DFT results

When monoclinic ZrGe₂SiSe₈ [C2/m] is calculated with DFT-LDA, the density ρ is 5.656 g/cm^3, the nearest-neighbor distance averaged over all atoms is 2.466 angstrom, the lattice constant a is 11.60 angstrom, the lattice constant b is 7.765 angstrom, the c-axis lattice parameter is 5.844 angstrom and the interaxial angle β in the conventional cell is 90.42 deg.
We ran GGA-PBEsol on In2AsSb [P-4m2] (remark: doubtful) and found that its density ρ is 5.693 g/cm^3.
We ran r²SCAN on cubic AuO₂ [Fm-3m] and found that its density ρ is 11.21 g/cm^3, its nearest-neighbor distance averaged over all atoms is 2.225 angstrom, its lattice constant a is 5.138 angstrom and its smallest separation between any gold atom and another atom is 2.225 angstrom.
We ran GGA-PBEsol on zinc-blende HfC and found that its density ρ is 10.15 g/cm^3, its nearest-neighbor distance averaged over all atoms is 2.163 angstrom, its lattice constant a is 4.995 angstrom and its Hf-site bond length averaged over the 4 nearest neighbours is 2.163 angstrom. Measurements on HfC (rock salt, Fm-3m) find a density of 12.67 g/cm³ (theoretical density).
We ran GGA-PBEsol on rhombohedral GaBPSb [R3m] and found that its density ρ is 5.425 g/cm^3, its nearest-neighbor distance averaged over all atoms is 2.184 angstrom, its lattice constant a is 3.167 angstrom, its c-axis lattice parameter is 24.65 angstrom and its B-site bond length averaged over the 4 nearest neighbours is 2.032 angstrom.
We ran r²SCAN on A15 Nb₃Al (under biaxial strain of -0.5% in the (110) plane) and found that its density ρ is 7.304 g/cm^3, its nearest-neighbor distance averaged over all atoms is 2.654 angstrom, its shortest bond length from Nb to its first coordination sphere is 2.577 angstrom, its longest Nb–X distance (X = first-shell neighbor) is 3.239 angstrom and its out-of-plane strain ε⊥ for the (110) orientation is 1.019 %. As measured, unstrained Nb3Al (A15, Pm-3n) has a density of 7.3 g/cm³.
We ran GGA-PBEsol on cubic Ba₂FeTeO₆ [Fm-3m] and found that its density ρ is 6.751 g/cm^3, its nearest-neighbor distance averaged over all atoms is 2.207 angstrom, its lattice constant a is 8.169 angstrom and its Fe-site bond length averaged over the 6 nearest neighbours is 2.034 angstrom.
When trigonal Ti₄Ga₂CN [P-3m1] is calculated with GGA-PBEsol, the density ρ is 5.692 g/cm^3, the nearest-neighbor distance averaged over all atoms is 2.252 angstrom, the lattice constant a is 3.019 angstrom, the c-axis lattice parameter is 13.19 angstrom and the Ga-site bond length averaged over the 12 nearest neighbours is 2.900 angstrom.
We ran r²SCAN on B2 LuIr (under biaxial strain of +1% in the (001) plane) and found that its density ρ is 16.14 g/cm^3, its nearest-neighbor distance averaged over all atoms is 2.906 angstrom, its shortest bond length from Ir to its first coordination sphere is 2.906 angstrom, its longest Ir–X distance (X = first-shell neighbor) is 2.906 angstrom and its out-of-plane strain ε⊥ for the (001) orientation is -0.800 %.
When cubic ScMg₂TaS₆ [Fm-3m] is calculated with GGA-PBEsol, the density ρ is 3.496 g/cm^3, the nearest-neighbor distance averaged over all atoms is 2.584 angstrom, the lattice constant a is 9.609 angstrom and the Mg-site bond length averaged over the 12 nearest neighbours is 3.397 angstrom.
When face-centered cubic Pd is calculated with DFT-LDA, the density ρ is 12.48 g/cm^3, the nearest-neighbor distance averaged over all atoms is 2.715 angstrom, the lattice constant a is 3.840 angstrom and the Pd-site bond length averaged over the 12 nearest neighbours is 2.715 angstrom. Experiment gives Pd (Fm-3m) a density of 12 g/cm³ (cubic, 293 K) and a = 3.89 Å (fcc, 298 K).
We ran GGA-PBE on MgZn3O4 [P-43m] (+1.5% uniaxial strain along [001]) and found that its density ρ is 4.778 g/cm^3, its nearest-neighbor distance averaged over all atoms is 1.994 angstrom, its shortest bond length from Zn to its first coordination sphere is 2.008 angstrom, its longest Zn–X distance (X = first-shell neighbor) is 2.008 angstrom and its mean transverse strain ε_trans is -0.634 %.
We ran GGA-PBEsol on PbCaH4 [Pmn21] and found that its density ρ is 5.620 g/cm^3, its nearest-neighbor distance averaged over all atoms is 2.279 angstrom, its lattice constant a is 3.615 angstrom, its lattice constant b is 5.796 angstrom, its c-axis lattice parameter is 7.088 angstrom and its Pb-site bond length averaged over the 9 nearest neighbours is 2.500 angstrom.
When B2 PdMn [Pm-3m] (under biaxial strain of +1.5% in the (110) plane) is calculated with GGA-PBEsol, the density ρ is 9.302 g/cm^3, the nearest-neighbor distance averaged over all atoms is 2.629 angstrom, the shortest bond length from Pd to its first coordination sphere is 2.629 angstrom, the longest Pd–X distance (X = first-shell neighbor) is 2.681 angstrom and the out-of-plane strain ε⊥ for the (110) orientation is -1.431 %.
When trigonal ordered CdSe₀.₅Te₀.₅ [P3m1] is calculated with GGA-PBEsol, the density ρ is 5.745 g/cm^3, the nearest-neighbor distance averaged over all atoms is 2.683 angstrom, the lattice constant a is 4.448 angstrom, the c-axis lattice parameter is 7.279 angstrom and the smallest separation between any cadmium atom and another atom is 2.637 angstrom.
When pyrophanite (TiMnO₃) is calculated with GGA-PBE (remark: not the ground state), the density ρ is 4.558 g/cm^3, the nearest-neighbor distance averaged over all atoms is 1.938 angstrom, the lattice constant a is 5.165 angstrom, the c-axis lattice parameter is 14.27 angstrom and the Mn-site bond length averaged over the 6 nearest neighbours is 2.182 angstrom. As measured, it has a density of 4.54 g/cm³ (298 K) and a = 5.138, c = 14.282 Å (ilmenite, powder, 300 K, hexagonal setting, joint x-ray and neutron Rietveld refinement).